LaCN2Cl [P21/m], +1.5% biaxial strain in the (001) plane
functional: PBEsol
cell volume per atom: 15.8 Å³ per atom
experiment: unstrained LaCN2Cl (P21/m): volume 15.92 Å³/atom (diffraction)

MgH₂MoO₅ [P1̄, No. 2]
functional: MACE-MPA-0+D3(BJ) (machine-learned potential)
cell volume per atom: 12.1 Å³ per atom
experiment: volume 11.79 Å³/atom (diffraction)

Ag₅In₃O₄ [C2/m, No. 12]
functional: PBE
cell volume per atom: 20.4 Å³ per atom

beta-Sn [I4₁/amd, No. 141]
functional: rev-vdW-DF2
cell volume per atom: 29.6 Å³ per atom
experiment: volume 27.06 Å³/atom (298 K, diffraction)